DFT results

trigonal Ga4TeSeS2 (#156); SevenNet-0+D3(BJ) (machine-learned potential); elastic constant C44: 7.21 GPa
rhombohedral ordered Ga0.5Al0.5P (#160); GFN1-xTB (tight binding); elastic constant C44: 33.83 GPa; Poisson's ratio (Hill average): 0.266; Vickers hardness (empirical estimate): 5.763 GPa; longitudinal speed of sound in a polycrystal: 6.312 km/s; transverse speed of sound in a polycrystal: 3.563 km/s; elastic Debye temperature: 421.7 K
bcc molybdenum; r²SCAN; elastic constant C44: 101.8 GPa; Poisson's ratio (Hill average): 0.305; longitudinal speed of sound in a polycrystal: 6.557 km/s; transverse speed of sound in a polycrystal: 3.475 km/s; elastic Debye temperature: 461.7 K [experiment: C44 = 110 GPa (bcc, single crystal, 298 K), Poisson's ratio = 0.3 (bcc, polycrystal, from sound speeds), longitudinal speed of sound = 6250 m/s (298 K), transverse speed of sound = 3505 m/s, or 3.505 km/s (293 K), Debye temperature = 380 K (bcc, mean value)]
Sr2ZrSnO6 (P4mm); rigid-ion Morse (force field); elastic constant C44: 79.06 GPa; Poisson's ratio (Hill average): 0.257; longitudinal speed of sound in a polycrystal: 7.217 km/s; transverse speed of sound in a polycrystal: 4.125 km/s; elastic Debye temperature: 566.8 K
Rh (Fm-3m); GGA-PBE; elastic constant C44: 181.7 GPa; Poisson's ratio (Hill average): 0.252; longitudinal speed of sound in a polycrystal: 6.138 km/s; transverse speed of sound in a polycrystal: 3.536 km/s; elastic Debye temperature: 483.4 K [experiment: C44 = 184 GPa (fcc, 300 K), Poisson's ratio = 0.27, longitudinal speed of sound = 6190 m/s, transverse speed of sound = 3470 m/s, Debye temperature = 480 K (low-temperature value)]
YScF6 (P-3m1); SevenNet-l3i5+D3(BJ) (machine-learned potential); elastic constant C44: 28.65 GPa
hexagonal NaZnP (#186); PET-MAD-S 1.6 (machine-learned potential); elastic constant C44: 6.59 GPa; Poisson's ratio (Hill average): 0.276
Ta2CrC2 (R-3m); PET-OMat-S (machine-learned potential); elastic constant C44: 122.7 GPa; Poisson's ratio (Hill average): 0.264; longitudinal speed of sound in a polycrystal: 5.692 km/s; transverse speed of sound in a polycrystal: 3.222 km/s; elastic Debye temperature: 467.4 K
cubic tantalum(III) nitride (#225), using the ZrN cell parameters; GGA-PBE; elastic constant C44: 34.48 GPa; Poisson's ratio (Hill average): 0.353; longitudinal speed of sound in a polycrystal: 4.444 km/s; transverse speed of sound in a polycrystal: 2.118 km/s; elastic Debye temperature: 308.7 K
tetragonal LaCoAgSi2 (#119); PET-OMat-S (machine-learned potential); elastic constant C44: 72.37 GPa
hexagonal ZnIn2GeO6 (#187); MACE-MPA-0 (machine-learned potential); elastic constant C44: 56.52 GPa
chalcopyrite LiInSe2 (I-42d); PET-OMat-S (machine-learned potential); elastic constant C44: 19.70 GPa; Poisson's ratio (Hill average): 0.310; longitudinal speed of sound in a polycrystal: 3.371 km/s; transverse speed of sound in a polycrystal: 1.768 km/s; elastic Debye temperature: 196.1 K [experiment: LiInSe2 (Pna21): Debye temperature = 265 K (calorimetric, adiabatic microcalorimetry from 2 K)]
SnO2 (P3221); PET-OMat-S (machine-learned potential); elastic constant C44: 10.30 GPa; Poisson's ratio (Hill average): 0.275; longitudinal speed of sound in a polycrystal: 2.276 km/s; transverse speed of sound in a polycrystal: 1.268 km/s; elastic Debye temperature: 160.3 K [experiment: SnO2 (P42/mnm): Poisson's ratio = 0.291 (polycrystal, 293 K), transverse speed of sound = 3.75 km/s (polycrystal, ultrasonic), Debye temperature = 570 K; SnO2 (rutile, P42/mnm): longitudinal speed of sound = 7.02 km/s]
rhombohedral Zr3Si3N8 (#146); PET-MAD-S 1.6 (machine-learned potential); elastic constant C44: 73.65 GPa; Poisson's ratio (Hill average): 0.282; longitudinal speed of sound in a polycrystal: 7.685 km/s; transverse speed of sound in a polycrystal: 4.238 km/s; elastic Debye temperature: 619.2 K
β′-AuZn; GGA-PBEsol; elastic constant C44: 57.85 GPa; Poisson's ratio (Hill average): 0.420 [experiment: C44 = 54.52 GPa (single crystal, ultrasonic pulse echo)]
tetragonal ordered Cd0.5Zn0.5Te (#115); PET-MAD-S 1.6 (machine-learned potential); elastic constant C44: 24.86 GPa; Poisson's ratio (Hill average): 0.309; longitudinal speed of sound in a polycrystal: 3.439 km/s; transverse speed of sound in a polycrystal: 1.808 km/s; elastic Debye temperature: 190.2 K